Ga₃Sc₂YN₆ (P3m1) / LDA (remark: doubtful: it includes the strain energy of another functional's geometry) / E_form -1.3 eV per atom
FeCaF₄ (I4/mcm) / PBE / total magnetic moment per atom 0.7 Bohr magnetons per atom
Y₃C₂I (P-3m1) / PW91 / average electron effective mass 0.34 m_e
InYPb₂Se₅ (Cmc2₁) / r2SCAN (remark: doubtful: it includes the strain energy of another functional's geometry) / E_form -1.1 eV per atom
CoB (Pnma) / PBEsol / length of lattice vector a 5.078 Å / unit-cell parameter b 3.050 Å / length of lattice vector c 3.884 Å / ρ 7.702 g cm⁻³ / mean NN distance 1.953 Å; vs experimental value: a = 5.243, b = 3.037, c = 3.948 Å (diffraction, on the paper's own axes), density 7.25 g/cm³ (orthorhombic)
Hg₂Pt (P4/mmm), uniaxial [110] strain of -3% / r2SCAN / density of states within about 0.2 eV of the Fermi energy 0.324 states/eV per atom / energy difference ΔE with respect to the unstrained lattice 1.801 meV/atom / uniaxial stress (tension positive) -0.975 GPa
ordered Ge₀.₂₅Si₀.₇₅O₂ (Cmmm), +2.4% biaxial strain parallel to (001) / PBE0@PBE / computed energy gap 6.4 eV
Hf2SnSiO8 (Cmm2), +1.5% biaxial strain in the (010) plane / PBE / directionally averaged hole effective mass (harmonic mean) 2.026 m_e / avg. in-plane stress (+ = tension) 7.166 GPa
LiK₅Se₃ (P-62m), P = 3 GPa / r²SCANh / computed minimum direct band gap 2.509 eV
NbScO₄ (Cmmm) / MACE-MPA-0 (machine-learned potential) / volume 12 Å3/atom
chalcopyrite GaAgTe₂ / LDA / computed minimum direct band gap 0.285 eV; vs experimental value: band gap 1.31 eV (chalcopyrite, 300 K, direct)
NiInCa₃O₆ (R-3c) / PBE+U / E_form -2.5 eV per atom
B2 NiAl (Pm-3m) / PBE / density of states within about 0.2 eV of the Fermi energy 0.410 states/eV per atom / average vF 7.413 10⁵ m/s
Ti₂ZrPb₃O₉ (P4/mmm) / PBE+U (remark: doubtful) / directionally averaged hole effective mass (harmonic mean) 1.633 m_e
TiGeO₄ (F-43m), P = 1.5 GPa / r2SCAN / volume 22 Å3/atom
Cu3Au-type Ir₃Zr, +1% biaxial strain parallel to (001) / PBE / density of states within about 0.2 eV of the Fermi energy 0.717 states/eV per atom / average vF 4.966 10⁵ m/s / energy difference ΔE with respect to the unstrained lattice 3.787 meV/atom / avg. in-plane stress (+ = tension) 3.827 GPa
Mo₇Ti (C2/m), uniaxial [001] strain of -2% / rev-vdW-DF2 / density of states within about 0.2 eV of the Fermi energy 0.523 states/eV per atom
Ni12LiAl3 (P4/mmm) / PBE / density of states within about 0.4 eV of the Fermi energy 0.976 states/eV per atom / spin polarisation in the vicinity of the Fermi level -34.81 % / largest on-site spin moment 0.525 μ_B
LaAgSTe (P21/c), +1.6% biaxial strain in the (010) plane, other dimensions held / PBE / energy difference ΔE with respect to the unstrained lattice 4.560 meV/atom / avg. in-plane stress (+ = tension) 1.767 GPa
2H-InCuO₂ / vdW-DF-cx (remark: without LO-TO splitting) / ω_max(Γ) 694 cm⁻¹; vs experimental value: InCuO2 (3-layer polytype, R-3m): highest zone-centre phonon 678 cm⁻¹ (powder, Raman)
BaK₂Si₄ (Ima2) / PBE / computed minimum direct band gap 1.328 eV
TaNbAsP (Cm), -1.2% uniaxial strain along [010] / r2SCAN / energy difference ΔE with respect to the unstrained lattice 1.824 meV/atom / uniaxial stress (tension positive) -2.892 GPa
VMn₃Na₂O₈ (R-3m) / PBEsol / volume 11 Å3/atom
In5P4As (I-4) / r2SCAN / Hill shear modulus 33.19 GPa / Young's modulus (Voigt–Reuss–Hill average) 85.29 GPa / second-order elastic constant C11 103.0 GPa / second-order elastic constant C12 43.51 GPa / second-order elastic constant C13 51.72 GPa
wurtzite GaN, +1.6% biaxial strain parallel to (11-20) / Stillinger-Weber (force field) / volume 12 Å3/atom; vs experimental value: unstrained GaN (P63mc): volume 11.52 Å³/atom (diffraction)
Ga2AlSb3 (Imm2), +3.6% biaxial strain in the (001) plane / PBE / length of lattice vector a 4.564 Å / unit-cell parameter b 13.67 Å / length of lattice vector c 6.011 Å / ρ 4.708 g cm⁻³ / mean NN distance 2.728 Å / shortest Ga–neighbor distance in the first coordination shell 2.727 Å
Ni₂MnScP₂ (Pmn2₁), +1% biaxial strain parallel to (001) / PBEsol / total magnetic moment per atom 0.6 Bohr magnetons per atom
NbK₃O₈ (I-42m), +1.2% biaxial strain parallel to (100) / MACE-MPA-0 (machine-learned potential) / energy difference ΔE with respect to the unstrained lattice 0.819 meV/atom / avg. in-plane stress (+ = tension) 0.657 GPa
TaVSe₄ (Cmmm), uniaxial [001] strain of -0.75% / PBE / volume 23 Å3/atom
Si₆GeC₅ (P31m), +2% biaxial strain parallel to (0001) / PBE / average electron effective mass 0.33 m_e
HfLa₂N₂Te₂ (P-6m2) / MACE-MPA-0 (machine-learned potential) / E_form -1.1 eV per atom
PtSnSe₄, 2D form, -2% in-plane biaxial strain / PBEsol / energy difference ΔE with respect to the unstrained lattice 9.226 meV/atom / average in-plane stress (tensile positive) -1.858 N/m